{"compound": "Rb3K4NaBr8", "space_group": "R-3m", "method": "r²SCAN+rVV10", "E_hull [meV atom⁻¹]": 21, "cohesive energy (E_coh) [eV per atom]": 3.14, "theoretical density [g/cc]": 3.11}
{"compound": "scandium monotelluride", "space_group": "P4/nmm", "method": "r²SCAN+rVV10", "reflectivity for light of wavelength 450 nm [%]": 28, "reflectivity for light of wavelength 550 nm [%]": 21, "reflectivity for light of wavelength 633 nm [%]": 20, "reflectivity for light of wavelength 650 nm [%]": 21}
{"compound": "TaRuSb", "space_group": "F-43m", "method": "r2SCAN meta-GGA", "energy separation between the two highest valence bands [eV]": 0.00}
{"compound": "C4H5DyN2O7S", "space_group": "P21/c", "method": "r²SCAN+rVV10", "volume [Å³ per atom]": 10, "expt.": "volume 10.40 Å³/atom (293 K, diffraction)"}
{"compound": "YMg2Sn3", "space_group": "Cmmm", "method": "r2SCAN meta-GGA", "N(EF) [per eV per atom]": 0.39}
{"compound": "Ce5Nb2O12", "space_group": "C2/m", "method": "r²SCAN+U", "CBM effective mass [m_0]": 4.50}
{"compound": "Y5CuPb3", "space_group": "P63/mcm", "method": "r2SCAN meta-GGA", "nearest-neighbour bond length d(Y–Cu) [Å]": 2.85, "nearest-neighbour bond length d(Y–Pb) [Å]": 3.14}
{"compound": "Au3Sn2Sb", "space_group": "C2/c", "method": "r2SCAN meta-GGA", "N_5d(EF) of Au in states/(eV·Au atom)": 0.097, "N_5s(EF) of Sn in states/(eV·Sn atom)": 0.066, "N_5p(EF) of Sn in states/(eV·Sn atom)": 0.53, "N_5s(EF) of Sb in states/(eV·Sb atom)": 0.034, "N_5p(EF) of Sb in states/(eV·Sb atom)": 0.50}
{"compound": "CsK2Te2", "space_group": "P21/m", "method": "r²SCAN+rVV10", "average volume of cesium atoms by Bader partitioning [Å³]": 47.5, "average volume of potassium atoms by Bader partitioning [Å³]": 24.7, "average volume of tellurium atoms by Bader partitioning [Å³]": 64.0}
{"compound": "RbSrScF6", "space_group": "Imma", "method": "r²SCAN shifted to the HSE06 gap", "refractive index for 589 nm light polarised parallel to the a-axis": 1.42, "n (E ∥ b, λ = 589 nm)": 1.45, "refractive index along the c axis at 589 nm": 1.45}
{"compound": "Ba2Ag5AmS6", "space_group": "C2/m", "method": "r2SCAN meta-GGA", "volume [Å³ per atom]": 24}
{"compound": "AuRhS2", "space_group": "P2/c", "method": "r2SCAN meta-GGA", "energy separation between the two highest valence bands [eV]": 0.79}